Simulation summary

BiCl₂CuO in Cmcm, No. 63; rev-vdW-DF2; mean atomic volume 19 Å³ per atom
PbZnTe2 in P-4m2; PBEsol+SOC; mean atomic volume 36 Å³ per atom
AuCuO₈Re₂ in I4̄, No. 82; r2SCAN meta-GGA; mean atomic volume 13 Å³ per atom
CoSe₄V in Cmmm, No. 65, at p = 7.5 GPa; AM05; mean atomic volume 17 Å³ per atom
C₂HfSi in R3m, No. 160, uniaxial strain ∥ [11̄00]: +1%; DFT (PBE); mean atomic volume 13 Å³ per atom
GeTa in I4₁md, No. 109; DFT-LDA; mean atomic volume 17 Å³ per atom
AlB2-type scandium diboride, uniaxial strain ∥ [112̄0]: +2%; DFT (PBEsol); mean atomic volume 10 Å³ per atom; vs experiment: unstrained ScB2 (P6/mmm): volume 10.08 Å³/atom (diffraction)
LiMg₇ in P6̄m2, No. 187, biaxially strained by -0.5% in the (0001) plane; PET-MAD-S 1.6 (machine-learned potential); mean atomic volume 22 Å³ per atom
LaLuAl2O6 in R32; DFT (PBE); mean atomic volume 11 Å³ per atom
NaInPCl in P-6m2; SevenNet-0 (machine-learned potential); mean atomic volume 32 Å³ per atom
potassium tantalate in Pm3̄m, No. 221; DFT (PBE); mean atomic volume 13 Å³ per atom; vs experiment: volume 12.69 Å³/atom (298 K, diffraction)
B2 CoFe in Pm3̄m, No. 221; SevenNet-0 (machine-learned potential); mean atomic volume 12 Å³ per atom; vs experiment: volume 11.66 Å³/atom (diffraction)